crystal & space group & system & functional & remark & result & experimental value \\
\hline
MgZnGaAl3O8 & R3m & - & PET-OMat-S (machine-learned potential) & - & volume 10.0 Å³ per atom & - \\
In2GaP3 & I-4m2 & -3% biaxial strain in the (001) plane, other dimensions held & GW (G0W0 from PBE) & - & calculated band gap 1.85 eV & - \\
AuF$_4$K$_2$ & C2/m & initial space group C2/m & DFT (PBE) & - & lattice constant a 12.40 Å; lattice constant b 3.635 Å; density 4.505 g/cm³; mean distance to the nearest neighbour 2.360 Å; β of the conventional cell 120.5 ° & - \\
C15 Fe$_2$Lu & Fd-3m & ferromagnetic configuration & LDA (VWN) & - & density of states within about 0.2 eV of the Fermi level 0.955 states/eV per atom; spin polarisation near the Fermi level 17.00 %; largest spin moment on one atom 1.683 μB & Fe2Lu (Fd-3m): ordered moment = 1.69 μB (polycrystal, for Fe, 4.2 K, 57Fe spin-echo NMR) \\
C$_2$TaTi & R-3m & at the lattice parameters of WTiC$_2$ & LAK & - & density of states within about 0.2 eV of the Fermi level 0.268 states/eV per atom; mean Fermi velocity 7.558 10⁵ m/s & - \\
ordered AlAs$_{0.5}$Sb$_{0.5}$ & Cm & (100) biaxial strain, ε = -0.8% & DFT (PBEsol) & - & energy relative to the unstrained cell 1.441 meV/atom; mean in-plane stress, positive in tension -1.078 GPa & - \\
Fe2MnPd3Ni2 & Amm2 & - & PET-OMat-S (machine-learned potential) & not the ground state & shear modulus (Hill average) 61.34 GPa; Young's modulus (Hill average) 162.8 GPa; Poisson's ratio (Hill average) 0.327; longitudinal speed of sound in a polycrystal 5.050 km/s; transverse speed of sound in a polycrystal 2.561 km/s; elastic Debye temperature 359.9 K & - \\
As$_2$Br$_2$TaV & - & two-dimensional (2D) nanosheet, ε$_{biax}$ = +0.5% in plane & DFT (PBEsol) & doubtful & work function 3.96 eV & - \\
ordered In$_{0.8}$Ga$_{0.2}$As$_{0.2}$Sb$_{0.8}$ & R-3m & at 1 GPa & DFT-LDA & - & volume 24.8 Å³ per atom & - \\
ordered Ta$_{0.5}$Nb$_{0.5}$Fe$_2$Ga & R-3m & - & DFT (PBE) & - & density 10.23 g/cm³; mean distance to the nearest neighbour 2.559 Å; lattice constant a 4.180 Å; lattice constant c 20.48 Å; mean distance from the Ga site to its 8 nearest neighbours 2.560 Å & - \\
MgGeO2 & P4mm & - & rev-vdW-DF2 & - & electron effective mass 0.72 electron masses & - \\
ZrPtNi2Si4 & Pm & - & r2SCAN meta-GGA & - & volume 14.6 Å³ per atom & - \\
Cu4In3GaO8 & P-3m1 & - & DFT (PBEsol) & - & lattice constant a 3.225 Å; lattice constant c 23.10 Å; density 6.356 g/cm³; mean distance to the nearest neighbour 1.907 Å; shortest distance from Cu to its first shell of neighbours 1.828 Å; longest distance from Cu to its first shell of neighbours 1.829 Å & - \\
N$_2$ScY & P4/mmm & - & DFT (PBEsol) & - & volume 12.8 Å³ per atom & - \\
C$_2$Ge$_2$HfSi$_3$ & Pm & - & LAK & - & calculated band gap 0.00 eV & - \\
ordered Ge$_{0.5}$Si$_{0.5}$O$_2$ & Cm & biaxially strained by -3% in the (100) plane, cell otherwise fixed & DFT (PBE) & doubtful & hole mass (harmonic mean over directions) 4.965 m_e & - \\
ZnIn2S4 & P63mc & - & HSE06+D3(BJ)-ATM & - & calculated band gap 1.06 eV & band gap = 2.29 eV (hexagonal layered, powder, UV-Vis diffuse reflectance) \\
As$_2$Ga$_3$P & P3m1 & - & PBEsol+D3(BJ) & - & volume 21.6 Å³ per atom & - \\
B1 FeO & - & (001) biaxial strain, ε = +1% & DFT (PBEsol) & - & density of states within about 0.2 eV of the Fermi level 0.663 states/eV per atom; mean Fermi velocity 3.097 10⁵ m/s; spin polarisation near the Fermi level -93.60 %; largest spin moment on one atom 3.605 μB; energy relative to the unstrained cell 1.645 meV/atom; mean in-plane stress, positive in tension 2.871 GPa & FeO (Fm-3m): ordered moment = 4.03 μB (for Fe, for the composition Fe₀.₉₉O, at 8 K, by neutron diffraction, on a powder) \\
ordered CdS$_{0.75}$Se$_{0.25}$ & R-3m & - & DFT (PBEsol) & - & density 6.349 g/cm³; mean distance to the nearest neighbour 2.723 Å; lattice constant a 3.863 Å; lattice constant c 37.94 Å; mean distance from the Cd site to its 6 nearest neighbours 2.734 Å & - \\
CuAu-ordered In$_{0.5}$Ga$_{0.5}$Sb & - & - & PET-OMAD-S+D3(BJ) (machine-learned potential) & - & volume 30.3 Å³ per atom & - \\
Ba$_6$Cr$_5$O$_{15}$ & R32 & - & r2SCAN meta-GGA & - & magnetic moment 0.46 μB per atom & - \\
Fe$_2$MnNi$_2$ & P4/mmm & - & PET-OMat-S (machine-learned potential) & - & formation energy -0.02 eV per atom & - \\
CoPd & P6$_3$/mmc & - & EAM (force field) & - & volume 13.2 Å³ per atom & - \\
O$_3$PbRuS & Amm2 & - & DFT (PBEsol) & - & density of states within about 0.2 eV of the Fermi level 0.713 states/eV per atom; spin polarisation near the Fermi level -6.41 %; largest spin moment on one atom 0.742 μB & - \\
Hg$_3$Na & Pm-3m & - & DFT (PBEsol) & - & volume 23.2 Å³ per atom & - \\
Ni2Ti2N3F3 & R3 & - & DFT (PBE) & doubtful: the gap is so narrow that the bands may be inverted & hole mass (harmonic mean over directions) 3.700 m_e & - \\
15R-CSi & - & (0001) biaxial strain, ε = +0.5% & HSE06 hybrid DFT & - & calculated smallest direct gap 4.295 eV & unstrained CSi (cubic, F-43m): smallest direct gap = 6.0 eV (300 K) \\
β-Ge3N4 & P63/m & +3% biaxial strain in the (0001) plane & r2SCAN meta-GGA & - & electron effective mass 0.22 electron masses & - \\
CuMnP & P4/nmm & - & MACE-MPA-0 (machine-learned potential) & - & bulk modulus 86 GPa & - \\
CoNiSi$_4$ & R-3m & (0001) biaxial strain, ε = -1% & DFT-LDA & - & density of states within about 0.2 eV of the Fermi level 0.177 states/eV per atom; energy relative to the unstrained cell 3.143 meV/atom; mean in-plane stress, positive in tension -4.142 GPa & - \\
ordered HfGe$_{0.5}$Si$_{0.5}$O$_4$ & I-4 & - & AM05 & doubtful: it includes the strain energy of another functional's geometry & formation energy -2.99 eV per atom & - \\